Calculated properties

At the SCAN level, Ag2 Ba2 Br2 Se1 Te1 (P4mm) shows an effective mass of electrons of 0.34 m_e.
At the DFT-PBEsol level, Mn4ZnAl (Cmmm) shows a formation energy per atom of -0.14 eV per atom.
According to DFT-PBEsol, C3 Cr1 Ti1 W1 (P3m1) (on the lattice of TiWTaC3) has a net magnetic moment μ of 0.32 μB/atom.
At the DFT-r2SCAN level, As2 P2 Si1 Sn1 Zn2 (P1) shows an effective mass of electrons of 0.39 m_e.
According to DFT-HSE06, As1 Cu3 S4 (P-43m) (-2% uniaxial strain along [110]) (remark: doubtful) has a calculated electronic band gap of 0.35 eV. In experiments on unstrained As1 Cu3 S4 (Pmn21), the band gap is 1.24 eV.
At the OFR2 level, TaRuNiZn (F-43m) shows a mean atomic volume of 13.7 Å3/atom.
According to N12, Cu1 I4 Tl1 (I-4) (remark: doubtful: it relaxed to a cell whose proportions differ from the given one's by over 8%) has a direction-averaged hole mass mh (harmonic mean) of 1.204 m_e.
According to rVV10, Cd3 Ge1 I8 (R-3m) (+0.5% biaxial strain in the (0001) plane) has a mean atomic volume of 37.0 Å3/atom.
According to DFT-HSE06, Mo2 Ta1 W1 (C2/m) has a softest optical mode frequency at q = 0 (negative if unstable) of 134.6 1/cm.
According to DFT-PBEsol, Ba4 Se1 Te3 (Cmmm) has a direction-averaged hole mass mh (harmonic mean) of 0.414 m_e, a Hill-averaged shear modulus GH of 18.88 GPa, a Young's modulus (Voigt–Reuss–Hill average) of 47.74 GPa, a Hill-averaged Poisson ratio of 0.264 and a polycrystalline longitudinal sound velocity of 3.356 km s⁻¹.
At the PET-MAD-S 1.6 (machine-learned potential) level, Ba3Mg2Cu2P4 (P-3m1) (on the lattice of Ba3Mg2Cu2As4) shows a softest optical mode frequency at q = 0 (negative if unstable) of 46.96 1/cm.
According to DD-PBE0, Cd1 O6 Te1 Zn2 (R3) has a calculated lowest direct band-gap energy E_dir of 3.506 eV.
According to DFT-HSE06, HfZrO4 (P-421m) (remark: doubtful: it includes the strain energy of another functional's geometry) has a formation energy per atom of -3.58 eV per atom.
According to DFT-PBEsol, Al1 Cu1 In4 Se8 (P-42m) has a mean atomic volume of 26.5 Å3/atom.
According to r2SCAN+SOC, MnRh2Al3 (P4/mmm) (+2% biaxial strain in the (110) plane) has a calculated electronic band gap of 0.00 eV.
At the SevenNet-l3i5 (machine-learned potential) level, Al4 As4 In1 P1 (R3m) (+0.75% uniaxial strain along [0001]) shows a mean atomic volume of 24.2 Å3/atom.